[DFT-PBEsol] orthorhombic W3NbC2N2 (Pmm2, orthorhombic): lowest optical phonon frequency at Γ (imaginary shown as negative) = 117.0 cm⁻¹, total EPC strength λ = 0.431, 300 K electron mean free path = 7.924 nm
[hybrid DFT (HSE06)] trigonal RbNaZn2P2 (P-3m1, trigonal): lowest optical phonon frequency at Γ (imaginary shown as negative) = 60.22 cm⁻¹
[hybrid DFT (HSE06)] monoclinic Al2Ga2SnAs2Se (C2, monoclinic): average distance from Ga to its 4 nearest neighbors = 2.542 Å, average distance from Al to its 4 nearest neighbors = 2.523 Å
[hybrid DFT (HSE06)] tetragonal BiTaO4 (I4_1/a, tetragonal): average volume per atom = 13.4 Å^3/atom [experiment: BiTaO4 (Pnna): volume = 13.72 Å³/atom (diffraction)]
[GAM] orthorhombic BaSrCdF6 (Imm2, orthorhombic) (remark: doubtful: it includes the strain energy of another functional's geometry): formation energy from the elements = -3.35 eV/atom
[DD-r2SCANH] rhombohedral LuH2I (R-3m, rhombohedral): computed band gap E_g = 2.77 eV
[DFT (r2SCAN)] rhombohedral Si5CGe4 (R3m, rhombohedral), uniaxially strained by -3% along [0001], zero transverse strain: lowest optical phonon frequency at Γ (imaginary shown as negative) = 63.52 cm⁻¹
[LAK] cubic Sc3InO (Pm-3m, cubic): mean density of states in a window of roughly ±0.2 eV centred on E_F = 0.722 states/eV per atom